- α-cristobalite GeO2 [P41212], +2.4% biaxial strain in the (001) plane, other dimensions held: LDA (remark: without LO-TO splitting) ω_max(Γ) 924 1/cm; vs experiment: unstrained GeO2 (rutile, P42/mnm): highest zone-centre phonon 870 cm⁻¹ (B2g Raman)
- Sr4GeBr4 [P-43m], on the lattice of Ca4GeBr4: GGA-PBEsol (remark: without LO-TO splitting) ω_max(Γ) 202 1/cm
- CdZnTe2 [P-4m2], -1.5% uniaxial strain along [100], other dimensions held: MACE-MPA-0 (machine-learned potential) (remark: without LO-TO splitting) ω_max(Γ) 160 1/cm
- ordered Hf0.5Zr0.5O2 [Cmmm], sheared by +2.25% between the [100] and [010] axes: SevenNet-l3i5+D3(BJ) (machine-learned potential) (remark: without LO-TO splitting) ω_max(Γ) 775 1/cm
- CaSO4 [F-43m]: GGA-PBE (remark: without LO-TO splitting) ω_max(Γ) 1070 1/cm; vs experiment: CaSO4 (Cmcm): highest zone-centre phonon 1160 cm⁻¹ (Raman)
- ZrSe2 [P-3m1], -2% uniaxial strain parallel to [1-100]: MACE-MPA-0+D3(BJ) (machine-learned potential) (remark: without LO-TO splitting) ω_max(Γ) 231 1/cm
- Cs2RbBiF6 [Fm-3m]: GGA-PBEsol (remark: doubtful; without LO-TO splitting) ω_max(Γ) 455 1/cm
- Li2CoCl4 [Cmmm], +1.6% uniaxial strain parallel to [100]: r²SCAN (remark: without LO-TO splitting) ω_max(Γ) 365 1/cm
- ZrO2 [P42/nmc], +1.6% uniaxial strain along [100]: GGA-PBEsol (remark: without LO-TO splitting) ω_max(Γ) 640 1/cm; vs experiment: unstrained ZrO2 (tetragonal, P42/nmc): highest zone-centre phonon 648 cm⁻¹ (powder, Raman spectroscopy)
- VWO5 [I4mm]: SevenNet-l3i5 (machine-learned potential) (remark: without LO-TO splitting) ω_max(Γ) 968 1/cm
- LiSbTe2 [R-3m]: GGA-PBEsol (remark: without LO-TO splitting) ω_max(Γ) 225 1/cm
- CuInS2 [P63/mmc]: SevenNet-0 (machine-learned potential) (remark: without LO-TO splitting) ω_max(Γ) 406 1/cm; vs experiment: CuInS2 (I-42d): highest zone-centre phonon 328 cm⁻¹ (infrared spectroscopy)